First-principles data

According to r2SCAN, an ordered NaCl$_{0.8}$Br$_{0.2}$(010) slab [C2/m] (4.0 Å film) has a conduction band minimum below the vacuum level of 1.57 eV.

According to rev-vdW-DF2, the (010) surface of Mg2HgSe3 [Cc] (12.7 Å film) has a conduction band minimum below the vacuum level of 4.57 eV.

According to PBEsol, the (11-20) surface of ZnBi2O6 [P-31m] (10.9 Å film) has a conduction band minimum below the vacuum level of 7.15 eV.

At the r2SCAN level, a CaBiO$_2$Cl(010) slab [P2$_1$/m] (6.1 Å film) shows a conduction band minimum below the vacuum level of 1.99 eV.

According to PBEsol, a CaLaPTe(11$\bar{2}$0) slab [R3m] (6.5 Å film) has a conduction band minimum below the vacuum level of 3.14 eV.

At the PBEsol level, the (110) surface of V2Cr2GaSe8 [Imm2] (5.0 Å film) shows a conduction band minimum below the vacuum level of 5.00 eV.

According to r2SCAN, a two-dimensional (2D) nanosheet of ZrTeS$_4$ has a conduction band minimum below the vacuum level of 4.79 eV.

At the LDA level, the (100) surface of ZnTe [P42/mnm] (18.5 Å film) shows a conduction band minimum below the vacuum level of 4.16 eV. Experimentally, ZnTe (F-43m) has an electron affinity of 3.53 eV.

According to SCAN, an alpha-dilithium oxide(110) slab (11.3 Å film) has a conduction band minimum below the vacuum level of 1.19 eV.

At the HSE06 level, a (10-10) film of Li3LaAs2 (about 11 Å thick) shows a conduction band minimum below the vacuum level of 3.44 eV.

At the PBEsol level, an ordered KTe$_{0.5}$Se$_{1.5}$(001) slab [P2$_1$/c] (12.5 Å film) shows a conduction band minimum below the vacuum level of 3.52 eV.

According to r2SCAN, a KTlCdSnTe$_4$(010) slab [I222] (12.6 Å film) has a conduction band minimum below the vacuum level of 4.19 eV.

At the HSE06 level, the (100) surface of AgPS [Pnma] (11.8 Å film) shows a conduction band minimum below the vacuum level of 4.20 eV.

At the HSE06 level, a two-dimensional (2D) nanosheet of La$_2$GeI$_2$ [R$\bar{3}$m] (3 layers) shows a conduction band minimum below the vacuum level of 4.36 eV.

According to HSE06+D3(BJ), a two-dimensional (2D) nanosheet of SnPt$_3$S$_4$Se$_4$ [Cm] (1 layer) (remark: doubtful) has a conduction band minimum below the vacuum level of 4.63 eV.

According to PBEsol, the (11$\bar{2}$0) face of rubidium hexafluorohafnate(IV) (Rb$_2$HfF$_6$) [P$\bar{3}$m1] (12.2 Å film) has a conduction band minimum below the vacuum level of 1.81 eV.

According to LDA, a sheet of Bi2S2Te [R3m] (1 layer) (remark: doubtful) has a conduction band minimum below the vacuum level of 5.51 eV.

At the PBEsol level, a Sr$_2$ZnPAs(100) slab [P2$_1$/m] (7.0 Å film) shows a conduction band minimum below the vacuum level of 2.76 eV.

According to PBEsol, an ordered Mg$_{0.5}$Cd$_{0.25}$Hg$_{0.25}$Te(11$\bar{2}$0) slab [P3m1] (11.4 Å film) has a conduction band minimum below the vacuum level of 3.93 eV.

At the r2SCAN level, the (010) surface of SiGe [Cm] (3.9 Å film, hydrogen-capped) shows a conduction band minimum below the vacuum level of 2.84 eV.

According to LDA, a Cs$_2$PbCl$_2$At$_2$(100) slab [I4/mmm] (14.1 Å film) has a conduction band minimum below the vacuum level of 3.27 eV.

According to optB88-vdW, the (100) surface of Sr5N2S2 [C2/m] (11.3 Å film) has a conduction band minimum below the vacuum level of 2.42 eV.

According to PBEsol, the (110) surface of LiAuS2 [C2/m] (12.6 Å film) has a conduction band minimum below the vacuum level of 5.17 eV.

At the r2SCAN+D3(BJ) level, an ordered Mg$_{0.4}$Cd$_{0.6}$S$_{0.6}$Te$_{0.4}$(11$\bar{2}$0) slab [R3m] (4.3 Å film) shows a conduction band minimum below the vacuum level of 3.30 eV.

At the SCAN level, a neutral Se vacancy (next to 1 Ga and 3 Rh) in a sheet of RhGaSe3 (20-atom cell) (remark: doubtful) shows a conduction band minimum below the vacuum level of 4.49 eV.

At the PBEsol+D3 level, a two-dimensional (2D) nanosheet of ordered In$_{0.5}$Ga$_{0.5}$Se [P3m1] (3 layers) (remark: doubtful) shows a conduction band minimum below the vacuum level of 4.51 eV.

According to HSE06, a K$_2$TiF$_5$(100) slab [Immm] (8.0 Å film) has a conduction band minimum below the vacuum level of 0.91 eV.

At the HSE06+D3 level, a two-dimensional (2D) nanosheet of ordered In$_{0.25}$Ga$_{0.75}$Se$_{0.875}$S$_{0.125}$ [Cm] (2 layers) (remark: doubtful) shows a conduction band minimum below the vacuum level of 3.69 eV.

At the PBEsol level, a RbIrTe$_2$(11$\bar{2}$0) slab [R$\bar{3}$m] (10.3 Å film) shows a conduction band minimum below the vacuum level of 3.23 eV.

At the PBEsol level, the (100) surface of HfGeO4 [P-421m] (9.2 Å film) shows a conduction band minimum below the vacuum level of 4.90 eV.

According to SG4, a Cs$_2$CuBrCl$_6$(100) slab [I4/mmm] (3.7 Å film) has a conduction band minimum below the vacuum level of 5.80 eV.

At the rev-vdW-DF2 level, a two-dimensional (2D) nanosheet of Sn$_2$InSbTe$_5$ [P2$_1$] (2 layers) shows a conduction band minimum below the vacuum level of 3.71 eV.